First-principles data

Compound, Symmetry, Case, Theory, Remark, Result, experiment
MgTa2N4, "Cmcm, #63", C at an interstitial site, a hydrogen-like model (on r²SCAN's band mass), a hydrogen-like estimate, "donor ionization energy 0.00 eV; ionization energy of the deepest defect level, measured from the nearer band edge 0.02 eV", -
TaPdTe5, "Cmcm, #63", -, r²SCAN+rVV10, -, volume 28 A^3/atom, -
L12 Fe3Ge, -, -, r²SCAN, -, formation energy -0.1 eV/atom, -
LiMnSi2O6, "C2/c, #15", -, r²SCAN+U, -, formation energy -2.7 eV/atom, -
Lu2O2(O2), C2/m, -, r²SCAN, -, crystallographic density Dx 9.47 g/cm^3; energy relative to competing phases 25 meV/atom; atomization energy per atom 6.53 eV/atom, -
BiSb2, P-3m1, -, r²SCAN+rVV10, -, formation energy 0.0 eV/atom, -
Pr4SbSe3, Cmmm, -, r²SCAN+rVV10, 4f moments left out, net spin moment 0.0 Bohr magnetons per atom, -
Sc7SbS5, "Cmcm, #63", -, r²SCAN+rVV10, -, formation energy -1.9 eV/atom, -
Th2Ge, "I4/mcm, #140", (312) surface plane, r²SCAN+rVV10, -, surface energy per unit area 1.6 J/m^2, -
Tb3Si2S8I, C2/c, -, r²SCAN, 4f moments left out, net spin moment 0.0 Bohr magnetons per atom, -
MgNiSiO4, "Pnma, #62", -, r²SCAN+U, -, bulk modulus B 143 GPa, -
ZnIn2Se4, "I-4, #82", -, HSE06, -, volume 28 A^3/atom, volume = 26.60 Å³/atom (diffraction)